WSeF2 in Cmme by r²SCAN+U+rVV10 → volume 17.5 Å³/atom
Fe2SiO3Se in P-1 by r²SCAN+rVV10 → volume 14.7 Å³/atom
Cd3SeS2 in Fdd2 by HSE06 → K_HSE06 56 GPa, HSE06 shear modulus G 18 GPa, E (HSE06) 49 GPa
Tl3In2O5(OH)5 in Pmn21 by r²SCAN+rVV10 → decomposition energy (negative if stable) 7 meV atom⁻¹
ordered Hg0.5Cd0.5Se in Pna21 by r²SCAN+rVV10 → enthalpy of formation -0.47 eV per atom
CaBe5P4 in R3m by r2SCAN → bulk modulus K 87 GPa
TiSbTe4 in P4/mcc by r²SCAN+rVV10 → volume 28.5 Å³/atom
Co5Si3 in P63/mcm, (10-11) face by r2SCAN → specific surface energy 1.93 J m⁻²
SnS6 in P-1 by r²SCAN+rVV10 → enthalpy of formation -0.20 eV per atom
ZnO in P42/mcm by r2SCAN → volume 13.7 Å³/atom; vs observed: ZnO (P63mc): volume = 11.90 Å³/atom (293 K, diffraction)
CuBeTiPN4 in I-4 by HSE06 → calculated bandgap energy 2.71 eV
Mg2Be2ON2 in R-3m by r2SCAN → bulk modulus K 187 GPa
KCu2Cl4F in P21/m by r2SCAN → volume 21.4 Å³/atom
ScMoN2 in P63/mmc by r2SCAN → volume 10.4 Å³/atom
La2Fe3Sn5 in I-42m by r2SCAN → volume 22.6 Å³/atom
Li4Mn(O2)3 in R3c by HSE06 → largest site-resolved magnetic moment 4.18 μ_B, saturation magnetic polarisation Js 0.00 T, FM stabilisation energy against the most favourable competing order -20 meV per magnetic atom